K2CuAuCl6 (I4/mmm), +1% biaxial strain in the (001) plane by DFT-PBEsol (remark: doubtful: the gap is so narrow that the bands may be crossed or inverted) → calculated smallest direct gap 0.190 eV
HfZrTi2O8 (Cm), -0.8% biaxial strain in the (001) plane by DFT (r2SCAN) → calculated smallest direct gap 3.409 eV
wurtzite CdS (P63mc), -1% biaxial strain in the (10-10) plane by HSE06@PBE → calculated smallest direct gap 2.129 eV [experiment: unstrained CdS (greenockite, P63mc): band gap 2.4 eV]
C20H10N2 (P-1) by HSE06+D3(BJ) → calculated smallest direct gap 1.537 eV, mh* (harmonic average over directions) 2.932 m_0
Ti2Br3ClI2 (Pm), +1.5% shear strain between [001] and [010] by HSE06+D3 → calculated smallest direct gap 1.595 eV, strain energy per atom 0.070 meV per atom, shear component of the stress tensor 0.055 GPa
Sr3SiO (Pnma), +2.4% biaxial strain in the (001) plane by SCAN0 → calculated smallest direct gap 1.645 eV [experiment: unstrained Sr3SiO (Pnma): band gap 0.84 eV (powder, diffuse reflectance)]
Xe (Im-3m), at 4 GPa by optB88-vdW → calculated smallest direct gap 6.451 eV [experiment: Xe (Fm-3m) at ambient pressure: band gap 9.3 eV (exciton series limit in absorption and reflection)]
C3F6 (P-1) by DFT (LDA) → calculated smallest direct gap 4.934 eV
Sn2TeS6 (P-31m) by HSE06+D3(BJ) → calculated smallest direct gap 1.986 eV
Pb6SSeTe4 (Cm) by mTASK → calculated smallest direct gap 1.616 eV
BaSbAsO6 (P-31m) by hybrid DFT (HSE06) → calculated smallest direct gap 4.670 eV
CaC2 (I4/mmm), +3% biaxial strain in the (001) plane by B3LYP → calculated smallest direct gap 4.341 eV
AlGa4NP4 (R3m), on the lattice of AlGa4NAs4 by hybrid DFT (HSE06) → calculated smallest direct gap 0.596 eV
Al4PAsSb2 (Cm), +1.5% uniaxial strain along [001] by GW (G0W0 from r²SCAN) → calculated smallest direct gap 1.769 eV
BaFI (P4/nmm), on the lattice of BaFBr by DFT-PBEsol → calculated smallest direct gap 3.349 eV
Al3Ga3Sb4As2 (P3m1) by DFT (r2SCAN) (remark: doubtful: the gap is so narrow that the bands may be crossed or inverted) → calculated smallest direct gap 0.087 eV